- Co1 F4 Li1 [#14]: PBE0 (remark: not the ground state) largest spin moment on one atom 3.172 μB; vs expt.: ordered moment = 3.62 μB (for Co, 2 K, neutron powder diffraction)
- beta-MnO$_2$: optB86b-vdW (remark: not the ground state) largest spin moment on one atom 2.672 μB; vs expt.: ordered moment = 2.34 μB (for Mn)